DFT results

* tetragonal NbZrN2 in I41/amd: DFT-r2SCAN DOS(EF) 0.433 states/eV per atom
* hexagonal TiC in P63/mmc, on the lattice of TiN: DFT-PBE DOS(EF) 0.250 states/eV per atom
* CoNiSi in P63/mmc: DFT (LDA) DOS(EF) 0.822 states/eV per atom, maximum local spin moment 0.000 Bohr magnetons
* tetragonal Ti2CN in P4/mmm, +2% uniaxial strain along [100], other dimensions held: DFT-PBEsol DOS(EF) 0.316 states/eV per atom, avg. Fermi velocity vF 6.004 10⁵ m/s, strain energy per atom 6.295 meV atom⁻¹, uniaxial stress (tension positive) 10.50 GPa
* orthorhombic TlZnCuSb2 in Pmmm: DFT-PBEsol (remark: doubtful) DOS(EF) 0.494 states/eV per atom
* TiCoCu2 in P4mm, +0.5% biaxial strain in the (001) plane: DFT-r2SCAN DOS(EF) 0.452 states/eV per atom, avg. Fermi velocity vF 3.504 10⁵ m/s
* cubic VSi in Fm-3m: DFT-PBEsol DOS(EF) 0.950 states/eV per atom, avg. Fermi velocity vF 3.731 10⁵ m/s
* 1T-PtSe2 in P-3m1: DFT (LDA) DOS(EF) 0.272 states/eV per atom, avg. Fermi velocity vF 4.141 10⁵ m/s
* tetragonal MoTiN2 in P4/mmm: DFT-r2SCAN DOS(EF) 0.558 states/eV per atom, avg. Fermi velocity vF 5.466 10⁵ m/s
* RuNiGe2 in P21, +0.5% biaxial strain in the (010) plane: DFT-r2SCAN DOS(EF) 0.135 states/eV per atom
* trigonal PbSiGe2 in P3m1, at 6 GPa: DFT-PBEsol DOS(EF) 0.216 states/eV per atom, avg. Fermi velocity vF 4.749 10⁵ m/s
* tetragonal Al2NiRu in P4/mmm, +2.4% uniaxial strain along [001]: DFT-PBEsol DOS(EF) 0.352 states/eV per atom, avg. Fermi velocity vF 5.365 10⁵ m/s, strain energy per atom 5.608 meV atom⁻¹, uniaxial stress (tension positive) 5.732 GPa
* trigonal Mo3S4Se2 in P-3m1: DFT (LDA) DOS(EF) 0.447 states/eV per atom
* rhombohedral Al2PBi in R-3m, on the lattice of Al2PSb: DFT-r2SCAN DOS(EF) 0.356 states/eV per atom, avg. Fermi velocity vF 9.807 10⁵ m/s
* orthorhombic MoTi in Cmmm: DFT-PBEsol DOS(EF) 1.162 states/eV per atom, avg. Fermi velocity vF 4.525 10⁵ m/s
* TbAs in Fm-3m, -1.5% biaxial strain in the (001) plane: DFT-PBEsol DOS(EF) 2.647 states/eV per atom, avg. Fermi velocity vF 0.530 10⁵ m/s, spin polarization near the Fermi level -94.92 %, maximum local spin moment 5.811 Bohr magnetons, strain energy per atom 7.643 meV atom⁻¹, average in-plane normal stress (+ tensile, − compressive) -3.298 GPa [measured: unstrained TbAs (Fm-3m): ordered moment = 7.7 μB (powder, for Tb, neutron diffraction)]
* Heusler MgNi2In in Fm-3m, +1.5% biaxial strain in the (001) plane: DFT-r2SCAN DOS(EF) 0.607 states/eV per atom, avg. Fermi velocity vF 5.753 10⁵ m/s
* hexagonal TaSiC2 in P63mc: DFT-PBE DOS(EF) 0.364 states/eV per atom, Voigt–Reuss–Hill shear modulus 102.4 GPa, Hill Young's modulus EH 261.8 GPa, elastic stiffness constant C11 381.9 GPa, elastic stiffness constant C12 110.3 GPa, elastic stiffness constant C13 112.7 GPa
* rhombohedral Ni3CoGe4 in R3, on the lattice of CoNi3Si4: AM05 DOS(EF) 0.382 states/eV per atom
* tetragonal Pd3Co2Fe5 in P4/mmm: DFT-PBE DOS(EF) 0.814 states/eV per atom, spin polarization near the Fermi level -61.68 %, maximum local spin moment 3.054 Bohr magnetons
* tetragonal SnZnAu2Te4 in I-42m: DFT-PBE DOS(EF) 0.191 states/eV per atom
* hexagonal VN in P63mc: SCAN DOS(EF) 0.436 states/eV per atom, avg. Fermi velocity vF 2.334 10⁵ m/s
* InS in P63/mmc, started as wurtzite: DFT (LDA) DOS(EF) 0.533 states/eV per atom, avg. Fermi velocity vF 5.526 10⁵ m/s
* trigonal Ga2Pb2Te5 in P-3m1: rVV10 (remark: doubtful) DOS(EF) 0.461 states/eV per atom
* hexagonal Pd3Pt in P-6m2, at 2 GPa: DFT-PBE (remark: doubtful) DOS(EF) 2.145 states/eV per atom
* tetragonal GaAuMn6C2 in P4/mmm, +1% biaxial strain in the (100) plane: DFT-r2SCAN DOS(EF) 0.463 states/eV per atom, spin polarization near the Fermi level -8.35 %, maximum local spin moment 3.070 Bohr magnetons
* corundum-type Ti2O3 in R-3c: DFT-r2SCAN DOS(EF) 0.338 states/eV per atom
* tetragonal PdCoRuSi6 in I4mm: DFT-PBE DOS(EF) 0.393 states/eV per atom
* cubic GaMoTa2 in Fm-3m: DFT-r2SCAN DOS(EF) 1.250 states/eV per atom, avg. Fermi velocity vF 2.893 10⁵ m/s
* MgCuO2 in P-6m2: DFT-PBEsol DOS(EF) 0.474 states/eV per atom, avg. Fermi velocity vF 2.820 10⁵ m/s, spin polarization near the Fermi level 20.79 %, maximum local spin moment 0.230 Bohr magnetons
* rhombohedral ReTe2 in R3m: DFT-PBE DOS(EF) 0.832 states/eV per atom, avg. Fermi velocity vF 2.401 10⁵ m/s
* hexagonal CoTe in P63/mmc, +1.5% biaxial strain in the (0001) plane, other dimensions held: PBE+SOC DOS(EF) 0.901 states/eV per atom